DFT results

a Pourbaix diagram (r2SCAN+rVV10, with tabulated energies of ions and oxides) predicts that Hg3Te2Se (No. 5) has a max. dissolved or volatilized atom fraction (O and H not counted, pH 1, E = −0.7 to 0.7 V) of 67 %, a volume ratio of oxygen-containing solid products to the parent phase at its least stable potential between −0.7 and 0.7 V at pH 1 of 0.0 and a maximum Pourbaix decomposition energy at pH 1 from −0.7 to 0.7 V of 0.37 eV atom⁻¹.